First-principles data

compound & space group & theory & ΔE$_{f}$ [eV atom⁻¹] & experiment \\
\hline
Ba23Sr8CaO32 & P4/mmm & r²SCAN0 & -2.77 & - \\
Ba2Ca2Cu3HgO8 & P4/mmm & r²SCAN & -1.92 & - \\
LuYIr8B8 & P-4m2, no. 115 & r²SCAN & -0.54 & - \\
ordered Sn$_{0.5}$Ge$_{0.5}$S & Pmc2$_{1}$, orthorhombic & optB86b-vdW & -0.43 & - \\
SrInP & Pnma, orthorhombic & r²SCANh & -0.92 & - \\
Ti$_{4}$SiN$_{2}$ & P6$_{3}$/mmc, hexagonal & r²SCAN & -1.38 & - \\
Pb3TiO5 & P21/m & r²SCAN & -1.96 & - \\
Mg$_{2}$HgS$_{3}$ & Fdd2, orthorhombic & r²SCANh & -1.19 & - \\
B2 HfRh & - & r²SCAN+rVV10 & -0.87 & formation enthalpy -191.6 kJ/mol (experimental value quoted from Topor and Kleppa) \\
ordered Mg$_{0.25}$Cd$_{0.75}$S & P$\bar{4}$3m, cubic & r²SCAN+rVV10 & -1.00 & - \\
kesterite Ag$_{2}$ZnSiSe$_{4}$ & - & HSE06 & -0.51 & - \\
Ba4SbCl5 & Immm & r²SCAN & -2.50 & - \\
BiTa$_{63}$N$_{64}$ & Fm$\bar{3}$m, cubic & r²SCAN & -0.94 & - \\
rock-salt zirconium(III) nitride & - & r²SCAN & -1.94 & formation enthalpy -367.8 kJ/mol (powder, combustion calorimetry) \\
KGaGeS$_{4}$ & P2$_{1}$, monoclinic & r²SCAN & -0.92 & - \\
wurtzite BeS & P63mc & r²SCAN & -1.22 & BeS (zincblende, F-43m): formation enthalpy -56 kcal/mol, or -1.21 eV/atom (298.15 K, solution calorimetry) \\